DFT results

Crystal; Space group; Case; Method; Result; experiment
WMoO6; P4/nmm; under 10 GPa pressure; PET-MAD-S 1.6 (machine-learned potential); atomic volume 13.1 Å^3/atom; -
WMo; Cmme; +3% biaxial strain parallel to (100); DFT-r2SCAN; atomic volume 16.5 Å^3/atom; -
GdRh2Ni8Si2; P4/nmm; -; PBE+U; magnetic moment per atom 0.51 μB per atom; -
CsBaSb4; Pm; -; PET-OMat-S (machine-learned potential); incompressibility 18 GPa; -
Mg3Zn2O5; R-3m; uniaxial strain ε = +1.5% along [0001]; rigid-ion Morse (force field); "strain energy 1.780 meV atom⁻¹; stress along the uniaxial loading direction (positive for tension) 4.154 GPa"; -
In3Ga2Sb5; R3m; -3% biaxial strain in the (0001) plane; DFT (LDA); "DOS within ~0.2 eV of EF 0.037 states/eV per atom; strain energy 18.95 meV atom⁻¹; average in-plane stress (tensile positive) -3.379 GPa"; -
rock-salt TiN; Fm-3m; -; revPBE; elastic modulus C44 161.9 GPa; C44 = 163 GPa (cubic)
Mn2P; P-62m; no spin; WC; computed Eg 0.00 eV; Mn2P (P-62m): band gap = 0 eV (a metal, no gap)
W2CoAl5; P4/mmm; -; PW91; "DOS within ~0.2 eV of EF 0.408 states/eV per atom; degree of spin polarisation around EF -54.49 %; maximum spin magnetic moment on a single atom 1.239 Bohr magnetons"; -
Cr3TaCN3; P3m1; uniaxial strain ε = +1.6% along [0001]; DFT-PBEsol; atomic volume 8.8 Å^3/atom; -
TiRuO4; P-42_1m; under uniaxial strain of +1% in the [001] direction, other dimensions fixed; AM05; DOS within ~0.4 eV of EF 0.540 states/eV per atom; -
TaNbN2; Pmm2; under 1.5 GPa pressure; DFT-PBE; computed Eg 0.00 eV; -
MoP; P-6m2; -; DFT-PBE; atomic volume 14.5 Å^3/atom; volume = 14.35 Å³/atom (diffraction)
WMoS4; -; sheet, -1% uniaxial strain along a shortest lattice vector; revPBE; ionization energy 5.74 eV; -
TiAlC2; P4/mmm; -; WC; "DOS within ~0.2 eV of EF 0.520 states/eV per atom; average Fermi velocity 4.267 10⁵ m/s"; -
Mo2Se3Te; P3m1; P3m1 order with 6% unlike pairs; PBE+D3(BJ); computed Eg 0.56 eV; Mo2Se3Te (alloy, P63/mmc): optical gap = 1.42 eV (1 layer, photoluminescence peak)